Simulation summary

- GaVSe4 (space group Cmmm): PBEsol net moment 0.03 μB/atom
- Cu3CrF6 (space group #139): r²SCAN net moment 0.00 μB/atom
- Li3Mn3AgO6 (space group #1): PBE+U net moment 0.00 μB/atom
- MnPd (space group Pm-3m): LAK (remark: not the ground state) net moment 2.29 μB/atom
- shandite Co3Sn2S2, FM state: PBEsol net moment 0.13 μB/atom; vs measured: Co3Sn2S2 (R-3m): saturation moment per atom 0.1286 μB (single crystal, 2 K, SQUID magnetometry)
- Ni2AlO4 (space group #227): LDA net moment 0.43 μB/atom
- Gd2Sn2O7 (space group Fd-3m), -1.5% biaxial strain in the (001) plane: PBE net moment 1.27 μB/atom
- lithium chromium oxide (space group #12): SCAN net moment 0.00 μB/atom